First-principles data

With r2SCAN+U, we obtain for hexagonal SrMn3Sb2O9 (#193) a shear modulus of elasticity of 49 GPa and an elastic modulus of 131 GPa.
Calculations on CaMgTe2 (R-3m) with diffusion Monte Carlo on cohesion (with LDA's fixed nodes, against r2SCAN+rVV10) yield a cohesive energy correction ΔE_coh from diffusion quantum Monte Carlo of -0.14 eV per atom.
Calculations on KMgSb (P4/nmm) (light: 520, lifetime: 1, gap: HSE06, bands: semilocal) with a photovoltaic cell's simulation (drift-diffusion, with HSE06's gap and AMSET on r2SCAN's bands) yield a power conversion efficiency under 520 nm laser illumination of 39.8 %, a Voc (520 nm laser) of 1.23 V, a short-circuit current per unit incident power under 520 nm laser illumination of 391 mA/W and a FF under 520 nm laser irradiation of 83 %.
With r2SCAN, we obtain for orthorhombic Cs3SI (#62) a theoretical density of 3.37 g/cm³, a decomposition energy ΔE_d (compound minus competing phases) of 55 meV per atom and a cohesive energy of 2.65 eV per atom.
With G₀W₀@r2SCAN (with r2SCAN's spin-orbit coupling added), we obtain for orthorhombic silver tantalum sulfide AgTaS3 (#62) a calculated G0W0+SOC direct band gap of 1.27 eV and a calculated minimum direct gap minus fundamental gap from G0W0 with spin-orbit coupling of 0.07 eV.
Calculations on KV4S8 (P-6m2) with r2SCAN yield a formation energy per atom of -1.18 eV per atom.
With r2SCAN+rVV10, we obtain for triclinic TaC2O6 (#2) a calculated band gap E_g of 3.53 eV.
Calculations on triclinic gallium zirconium oxide GaZrO4 (#2) with r2SCAN yield a formation energy per atom of -2.65 eV per atom.
With r2SCAN, we obtain for triclinic Sr3Ca3Ti2Ge4O18 (#1) a formation energy per atom of -2.79 eV per atom.
With r2SCAN, we obtain for Hf2NbFe (R-3m) a theoretical density of 11.33 g/cm³, a decomposition energy ΔE_d (compound minus competing phases) of 59 meV per atom, a cohesive energy of 5.99 eV per atom and a density of states at the Fermi level of 0.65 per eV per atom.
Calculations on hexagonal iron gallium oxide FeGa3O6 (#187) with HSE06 yield a calculated min. direct gap of 3.20 eV. Measurements on Ga1.5Fe0.5O3 (alloy, C2/m) find a smallest direct gap of 3.68 eV (film, doped, optical transmission).
With HSE06, we obtain for tetragonal tungsten molybdenum nitride W2MoN6 (#141) a calculated min. direct gap of 1.14 eV.
Calculations on the (20-21) surface of Sc2Hf2Fe5Co3 (P-6m2) with r2SCAN yield a surface energy γ of 2.33 J/m^2.
Calculations on triclinic scandium gold phosphide Sc2Au3P4 (#1) with r2SCAN+rVV10 yield a formation energy per atom of -0.72 eV per atom.
Calculations on rhombohedral yttrium boride Y6B (#166) with r2SCAN yield a theoretical density of 4.22 g/cm³, a decomposition energy ΔE_d (compound minus competing phases) of 152 meV per atom, a cohesive energy of 4.40 eV per atom and a density of states at the Fermi level of 0.63 per eV per atom.
Calculations on Be3WN4 (P-43m) with HSE06 yield a calculated band gap E_g of 4.46 eV.